Ge3 Si1 Ti2 [No. 20] was studied in DFT (r2SCAN), where its phonon-limited resistivity at 300 K along the best direction in r2SCAN, with any correction for spin-orbit coupling equals 12.84 μΩ cm.
Within r²SCAN+U with the gap of HSE06, with independent particles, Mn1 O4 Sc2 [No. 227] is found to have a film's extinction coefficient k at 365 nm of 0.00 and a film's refractive index n at 365 nm of 2.07.
Within PBEsol, with HSE06's band energies, InGaO3 II is found to have a weighted electron mobility, the mobility times the density-of-states mass to the power 3/2 of 42 cm²/(V s) and an electron mobility along c, where the crystal is tetragonal, trigonal or hexagonal of 300 cm²/(V s).
Within DFT (r2SCAN), Mg1 N4 W3 [No. 221] is found to have a volume of 10.0 Å³/atom.
In4 Mg1 Sc3 [No. 139] was studied in DFT (r2SCAN), where its bulk modulus equals 67 GPa.
Within DD-RSH-CAM with spin-orbit coupling, Ag1 C2 O2 [No. 14] is found to have a calculated excess of the least direct gap over the band gap by DD-RSH-CAM of 0.05 eV.
Ca1 Li1 Sb1 [No. 62] was studied in DD-RSH-CAM with spin-orbit coupling, where its calculated band gap equals 1.17 eV.
O8 Sn1 Sr6 [No. 225] (element: O) was studied in r²SCAN, with a core hole, where its mean O 1s binding energy with a core hole equals 527.40 eV and its range of the O 1s binding energies over the sites equals 0.07 eV.
Gd1 I6 K3 [No. 5] was studied in r²SCAN+rVV10, with HSE06's ε∞, where its largest coupling of a longitudinal thickness vibration equals 0.1 %, its largest harvesting figure e31,f²/ε equals 0.0 GPa and its largest coupling of a shear thickness vibration equals 0.3 %.
Within r²SCAN+rVV10, Cd3 Te4 Zn1 [No. 121] is found to have a volume of 32.8 Å³/atom.
Within r²SCAN+rVV10, Ba3OTe [Pm-3m] is found to have a bulk modulus of 45 GPa.
Ni4AlGe3 [R3] (start: r²SCAN) was studied in G0W0@r²SCAN, where its lifetime of electrons at 2 eV by G0W0 equals 8.2 fs, its inelastic mean free path of electrons at 2 eV by G0W0 equals 5.5 nm, its lifetime of holes at 2 eV by G0W0 equals 8.4 fs, its inelastic mean free path of holes at 2 eV by G0W0 equals 0.71 nm and its inelastic mean free path of electrons at 5 eV by G0W0 equals 2.2 nm.
Cd4Te3Se [P-43m] was studied in r²SCAN+rVV10, where its bulk modulus equals 45 GPa.
Ga1 Gd3 S6 [No. 36] was studied in DFT (r2SCAN), where its density equals 5.19 g/cm³, its energy above competing phases equals -18 meV/atom and its cohesive energy equals 5.25 eV/atom.
Within hybrid DFT (HSE06), O7 Pt2 Y2 [No. 227] is found to have an energy of formation of -2.10 eV/atom.
NaGa2Sn2 [I4/mmm] was studied in Meep, on r²SCAN+rVV10, where its wire-grid extinction ratio at 193 nm equals 4.2 dB and its wire-grid transmittance at 193 nm equals 27 %.
Within DFT (r2SCAN), Ca4As2O9 [P-3c1] is found to have a volume of 12.5 Å³/atom.
Within hybrid DFT (HSE06), Ba5 Nb3 O13 [No. 176] is found to have a calculated band gap of 3.49 eV.
Within r²SCAN+U, Co1 Fe4 O8 Zn1 [No. 160] is found to have a net moment of 0.93 μB/atom. Experiment gives Co0.5Zn0.5Fe2O4 (alloy, Fd-3m) a saturation moment per atom of 0.8286 μB (nanostructure, 4 K, VSM to 10 T).
Zn3BeTe4 [P-43m] was studied in PBEsol, with the gap widened to HSE06's, where its electronic permittivity with the gap widened to HSE06's equals 7.2 and its static permittivity with the gap widened to HSE06's equals 9.6.
Al1 Cu2 In1 S4 [No. 82] was studied in PBEsol, with the gap widened to HSE06's, where its electronic permittivity with the gap widened to HSE06's equals 6.5 and its static permittivity with the gap widened to HSE06's equals 8.9.
Within DFT (r2SCAN), Mn3Pt5 [Cmmm] is found to have a largest atomic moment of 4.04 μB, a magnetisation of 0.42 T, a size of the spin polarisation at Fermi level of 18 % and a lead of parallel spins over the best other order of -132 meV per magnetic atom.
Cd5 S1 Te4 [No. 160] was studied in Boltzmann equation in r²SCAN+rVV10, where its share of the lattice thermal conductivity that is tunnelling between modes at 300 K by the Boltzmann equation in r2SCAN equals 3.54 %, its ratio of the best direction's lattice thermal conductivity to the worst's at 300 K by the Boltzmann equation in r2SCAN equals 1.11, its lattice thermal conductivity in its worst direction at 300 K by the Boltzmann equation in r2SCAN equals 2.91 W/(m K), its mean width of the phonons, as a share of their frequency, at 300 K by the Boltzmann equation in r2SCAN equals 3.32 % and its mean lattice thermal conductivity at 300 K by the Boltzmann equation in r2SCAN equals 3.13 W/(m K).
the Cd1 Se5 Zn4 (130) surface [No. 82] was studied in DFT (r2SCAN), where its surface energy equals 0.55 J/m2.